DFT results

Crystal  Symmetry  System  Functional  Remark  Result  observed
PtZrSe3Te  Pm  -  r2SCAN+rVV10  -  lattice constant a 6.160 Å; lattice constant b 3.793 Å; lattice constant c 6.271 Å; density 7.375 g/cm³; mean distance to the nearest neighbour 2.586 Å; β of the conventional cell 90.59 °  -
Tl2LiCrH6  P-3m1  -  GGA-PBEsol  -  lowest optical phonon at the zone centre (negative if imaginary) 30.25 cm⁻¹  -
CoRuHf₃Si₄  Cm, no. 8  -  r²SCAN  -  density 9.647 g/cm³; mean distance to the nearest neighbour 2.432 Å; lattice constant a 9.955 Å; lattice constant b 3.918 Å; lattice constant c 7.544 Å; β of the conventional cell 109.1 °  -
ZnAlPSe  R3m  -  PBEsol+U  -  electron effective mass 0.35 m_e  -
Nb₂MoSe₄Te₂  P3m1, no. 156  -  TM  doubtful: it includes the strain energy of another functional's geometry  formation energy -0.72 eV/atom  -
Gd₃Sn₇  Cmmm, no. 65  -  HSE  -  volume 26.3 Å³/atom  volume 25.91 Å³/atom (diffraction)
Co₄Ni₃Ru  P2/m, no. 10  -  GGA-PBEsol  -  volume 10.8 Å³/atom  -
InAl₅As₅Sb  Cm, no. 8  -  MS1  -  calculated smallest direct gap 1.591 eV  -
HfScIr2  P42/mmc  +1.2% uniaxial strain along [100]  GGA-PBEsol  -  energy relative to the unstrained cell -5.796 meV/atom; uniaxial stress, positive in tension -2.376 GPa  -
ScTaAu₈  P4/m, no. 83  -  r2SCAN+SOC  doubtful: it includes the strain energy of another functional's geometry  formation energy -0.33 eV/atom  -
D019 WIr₃  P6₃/mmc, no. 194  strained +4.5% in shear between [112̄0] and [11̄00]  DFT-LDA  -  density of states within about 0.2 eV of the Fermi level 0.556 states/eV per atom  -
CoAl2  Fm-3m  -  MACE-MPA-0 (machine-learned potential)  -  lowest optical phonon at the zone centre (negative if imaginary) 225.2 cm⁻¹  -